CuK₃Cs₂O₂Te (space group No. 115) by MACE-MPA-0 (machine-learned potential) => bulk modulus K 20 GPa
C15 Zn₂Hf (space group No. 227) by SevenNet-0 (machine-learned potential) => bulk modulus K 115 GPa
Hg₂SeTe (space group No. 160) by LDA => bulk modulus K 51 GPa
rock-salt TiN (space group Fm-3m) by r2SCAN => bulk modulus K 300 GPa [measured: bulk modulus 292 GPa]
CdSi₄ (space group No. 69) by PET-MAD-S 1.6 (machine-learned potential) => bulk modulus K 76 GPa
AlSb (space group No. 216) by PBE => bulk modulus K 49 GPa [measured: bulk modulus 58.2 GPa (zincblende)]
SnPbCsI₅ (space group No. 69) by LDA => bulk modulus K 20 GPa
Ni₃MgO₄ (space group No. 166) by rigid-ion Morse (force field) => bulk modulus K 186 GPa
rhombohedral GeTe by PET-OMAD-S (machine-learned potential) => bulk modulus K 40 GPa [measured: bulk modulus 38.7 GPa (rhombohedral, ceramic, 300 K, derived from ultrasonic sound velocities)]
wurtzite GaAs by LDA => bulk modulus K 74 GPa [measured: GaAs (F-43m): bulk modulus 75.2 GPa (300 K)]
WMgSr₂O₆ (space group No. 225) by MACE-MPA-0 (machine-learned potential) => bulk modulus K 129 GPa
PtIr3GeSi3 (space group Pm) by PET-OMat-S (machine-learned potential) => bulk modulus K 190 GPa